DFT results

At the DFT (LDA) level, Al4Ni3(001) (space group C2/m, monoclinic) (4.6 Å thick film) shows a density of states within about 0.2 eV of the Fermi energy of 0.594 states/eV per atom.

At the PBE+D2 level, zirconium titanate (ZrTiO4) (space group P21212, orthorhombic) shows a computed bandgap energy of 2.71 eV. Experiment gives ZrTiO4 (alloy, Pbcn) a band gap of 3.65 eV (diffuse reflectance at room temperature).

At the DFT-PBE level, the (100) surface of TaNO (space group C2/m) (12.4 Å film) (remark: doubtful: it includes the strain energy of another functional's geometry) shows a surface energy γ of 0.95 J/m2.

According to DFT (LDA), the (010) surface of AuCuSn2 (space group Pnnm) (3.6 Å film) has a work function φ of 4.56 eV.

At the r2SCAN+rVV10 level, NiAl (space group R-3m) shows a density of states within about 0.2 eV of the Fermi energy of 0.378 states/eV per atom and an average electron speed at the Fermi level of 6.628 10⁵ m/s.

At the PBE+D3 level, a Sb_{In}⁰ center in beta-tin-type indium monoantimonide (calculated in a cell of 32 atoms) (remark: doubtful) shows a density of states within about 0.4 eV of the Fermi energy of 0.454 states/eV per atom.

At the DFT-PBEsol level, BaSrPbHfO6 (space group F-43m) shows an average electron effective mass of 0.32 m₀.

At the DFT-PBE level, Ta2AsP(010) (space group Imm2, orthorhombic) (8.5 Å thick film) shows an average nearest-neighbor distance of 2.534 Å, a film thickness (nucleus to nucleus) of 7.098 Å and a shortest interatomic distance of 2.458 Å.

At the DFT (r2SCAN) level, Ga substituting for Al (site 2 of 4) in InAl2N3 (space group P3m1) (1 in 12) shows a substitutional energy of 1.90 eV.

According to HSE06@PBE, a 2D slab of GaInS2 (space group R3m, rhombohedral) (4 layers thick) has a computed bandgap energy of 1.65 eV.

At the SevenNet-0 (machine-learned potential) level, a V_{Mg}⁰ center in HgMg2SeTe2 (space group I-4m2, tetragonal) (biaxial ε_∥ = +2.4%, (001) plane in the ordered lattice's basis, cell size 30 atoms, μ_i at pure-element values) shows an E_f of 2.71 eV.

At the DFT (LDA) level, a sheet of BiSbSTe2 (space group R3m) (2 layers) (remark: doubtful) shows an IP of 6.02 eV.

According to DFT-PBEsol, GeSi3(110) (space group Pmn21, orthorhombic) (H-terminated 10.4 Å slab) has an IP of 4.91 eV.

According to r2SCAN+rVV10, IrTiSi2(010) (space group Pmc21, orthorhombic) (4.7 Å thick film) has a work function φ of 4.95 eV.

According to SevenNet-l3i5+D3(BJ) (machine-learned potential), the (0001) surface of α-quartz SiO2 (space group P3221) (9.1 Å film) has a surface energy γ of 2.41 J/m2. Measurements on SiO2 (quartz, P3121) find a mean surface energy of 0.78 J/m² (powder).

At the DFT (r2SCAN) level, HgCd3S4 (space group Amm2, orthorhombic) shows a cell parameter a of 4.174 Å, a b-axis length of 8.339 Å and a cell parameter along the c axis of 11.78 Å.

According to DFT (LDA), Si3C (space group Fmm2) has a mean interatomic distance between carbon and its 4 nearest neighbouring atoms of 1.912 Å.

At the DFT (r2SCAN) level, Y2In3Sc3N8 (space group Pm, monoclinic) shows an average electron effective mass of 0.31 m₀.

At the revPBE+D3(BJ) level, gray selenium (Se) shows an average electron effective mass of 0.07 m₀.

At the DFT-PBE level, Ga2Zn3GeO8 (space group Cm, monoclinic) shows a mean atomic volume of 11.2 Å³ per atom.

According to HSE03, the (11-20) surface of GeC5 (space group P3m1) (5.5 Å film) (remark: doubtful: the gap is so narrow that the bands may be crossed or inverted) has a computed bandgap energy of 0.13 eV.

According to DFT (r2SCAN), the (110) surface of MnCoPd2 (space group Pmmm) (6.7 Å film) has a work function φ of 4.57 eV.

According to PBE+D3, the (11-20) surface of Hg2SeTe (space group R3m) (9.0 Å film) (remark: doubtful: it includes the strain energy of another functional's geometry) has a surface energy γ of 0.34 J/m2.

According to MACE-MPA-0 (machine-learned potential), the (0001) surface of corundum-type In2O3 (space group R-3c) (9.7 Å film) has a surface energy γ of 1.13 J/m2.